First-principles data

We ran DFT (r2SCAN) on NaSbO3 (space group No. 63) and found that its magnetic moment is 0.0 μB per atom.
We ran r²SCAN+rVV10 on zirconium silicide (ZrSi2) (space group No. 63) and found that its share of sunlight that a flat surface absorbs is 46 %, its plasmonic quality −ε1/ε2 at 633 nm is 0.00 and its reflectance at 633 nm is 53 %.
When potassium palladium hydride (KPdH2) (space group No. 63) is calculated with DFT (r2SCAN), the formation energy is -0.3 eV per atom.
When CsNb3S6 (space group P-62m) is calculated with DFT (r2SCAN), the volume is 26 Å³ per atom.
We ran DFT (r2SCAN) on KAlSiTe4 (space group No. 125) and found that its electronic permittivity by r2SCAN is 5.92.
We ran DFT (r2SCAN) on MoMnPt2 (space group P4/mmm) and found that its density is 15.03 g/cm³, its energy above competing phases is 40 meV/atom, its cohesive energy is 5.57 eV/atom and its states at Fermi level is 0.38 per eV per atom.
When Nb5V4S (space group Amm2) is calculated with DFT (r2SCAN), the density is 7.29 g/cm³, the energy above competing phases is 106 meV/atom, the cohesive energy is 5.57 eV/atom and the states at Fermi level is 1.07 per eV per atom.
When lanthanum magnesium iodide (LaMg2I7) (space group No. 12) is calculated with HSE06+D3, the calculated band gap is 2.6 eV.
We ran r²SCAN, of the electrons alone, at long wavelengths on TeO2 (space group No. 113) and found that its birefringence is 0.421 and its refractive index is 2.035. As measured, TeO2 (P41212) has a refractive index of 2.35. As measured, TeO2 (tellurite, Pbca) has a size of the birefringence of 0.35 (single crystal, at 671 nm).
We ran DFT (r2SCAN) on rubidium bismuth oxide (Rb2Bi2O5) (space group No. 55) and found that its magnetic moment is 0.0 μB per atom.
We ran a learned potential, quasi-harmonic to first order, on a structure that the potential relaxed and DFT didn't on intermetallic CaAuAl (space group No. 62) and found that its thermal expansion along c at 300 K by a learned potential is 17.2 10⁻⁶/K.
When NaInO2 (space group P63/mmc) is calculated with hybrid DFT (HSE06), the calculated least direct gap is 3.49 eV. Measurements on NaInO2 (R-3m) find a band gap of 3.85 eV (powder, diffuse reflectance).
When TaO2F (space group No. 9) is calculated with hybrid DFT (HSE06), the calculated least direct gap is 4.80 eV. Experimentally, TaO2F (perovskite-type with empty A site, Pm-3m) has a band gap of 4.1 eV (powder, diffuse reflectance).
When calcium hafnium oxide (CaHfO3) (space group No. 161) is calculated with hybrid DFT (HSE06), the formation energy is -3.5 eV per atom. Experimentally, CaHfO3 (Pnma) has a formation enthalpy of -425.1 kcal/mol (298 K).
We ran DFT (r2SCAN) on intermetallic YNb6Sn6 (space group No. 191) and found that its volume is 21 Å³ per atom. As measured, it has a volume of 20.92 Å³/atom (293 K, diffraction).
We ran an optimally tuned hybrid (PBE-based) on Sr3SnS4 (space group R3m) and found that its tuned share of exact exchange at short range is 30.5 % and its spread of the Wannier function that it's tuned on is 4.30 Å².
We ran DFT (PBEsol) on intermetallic Sr3Tl13 (space group No. 229) and found that its calculated band gap is 0.0 eV.
We ran DFT (r2SCAN) on TaH3As2O9 (space group No. 9) and found that its magnetic moment is 0.0 μB per atom.
When potassium nickel iron oxide (K2NiFeO4) (space group No. 82) is calculated with r²SCAN+U, the magnetic moment is 0.2 μB per atom.
We ran r²SCAN+rVV10 on Cs2TaO3F (space group P1) and found that its formation energy is -2.8 eV per atom.
We ran an independent-particle absorption spectrum (r²SCAN, shifted to HSE06's gap) on potassium silver oxide (KAgO) (space group No. 139) and found that its photon energy at which absorption reaches 1 per μm is 3.06 eV, its electronic permittivity by independent particles is 3.72, its Abbe number is 12.9, its spread of the onset of absorption between polarisations is 0.67 eV and its calculated height of the onset of absorption above the band gap is 0.12 eV.
When CuAlSeS (space group No. 25) is calculated with hybrid DFT (HSE06), the calculated least direct gap is 2.20 eV, the density is 4.15 g/cm³ and the energy above competing phases is 24 meV/atom.
When rhombohedral PbZrO3 (space group No. 161) is calculated with DFT (r2SCAN), the hydrostatic piezoelectric coefficient is 48.4 pC/N, the least principal strain coefficient in a field along the polar axis is 11.3 pC/N, the largest piezoelectric shear coefficient is 105.7 pC/N and the largest coupling of a shear thickness vibration is 41.0 %.
We ran r²SCAN with spin-orbit coupling on bismuth copper mercury sulfide (BiCuHgS3) (space group No. 160) and found that its share of the conduction edge's spins on one axis in r2SCAN is 50 %, its spin splitting at the conduction edge in r2SCAN is 116 meV, its spin splitting at the valence edge in r2SCAN is 47 meV, its Rashba coefficient of the conduction edge in r2SCAN is 2.22 eV Å and its valley splitting of the valence edge in r2SCAN is 0.000 meV.
When BaMgNH (space group No. 160) is calculated with DFT (r2SCAN), the formation energy is -0.6 eV per atom.
We ran DFT (r2SCAN) on LaLuMn2O6 (space group R3) and found that its formation energy is -3.0 eV per atom.
When intermetallic SrPd3In2 (space group No. 183) is calculated with DFT (r2SCAN), the phonon-limited resistivity at 300 K is 9 μΩ cm.
When FeOCl-type ZrNBr is calculated with the Bethe-Salpeter equation (on r²SCAN's bands), the binding energy of the lowest singlet exciton by the Bethe-Salpeter equation is 0.311 eV, the height of the first bright exciton above the lowest singlet is 0.000 meV, the total oscillator strength of the first bright exciton is 0.53 per nm³, the best-polarised oscillator strength of the first bright exciton is 1.6 per nm³ and the height of the lowest singlet exciton above the lowest triplet is 19.4 meV.
When Ca3AsI3 (space group No. 221) is calculated with HSE06+D3, the calculated band gap is 2.0 eV.
We ran DFT (r2SCAN) on sodium ruthenium oxide (NaRuO2) (space group No. 12) and found that its width of the hyperbolic range of photon energy is 0.23 eV, its chroma C* is 15, its lightness L* is 44, its redness a* is 7, its yellowness b* is -14 and its share of sunlight that a flat surface absorbs is 74 %.
We ran r²SCAN+rVV10 on BaPb2I6 (space group P-31m) and found that its magnetic moment is 0.0 μB per atom.
When thorium palladium selenide (Th2Pd2Se) (space group No. 139) is calculated with r²SCAN+rVV10, the density is 10.90 g/cm³, the energy above competing phases is -9 meV/atom, the cohesive energy is 6.11 eV/atom and the states at Fermi level is 0.37 per eV per atom.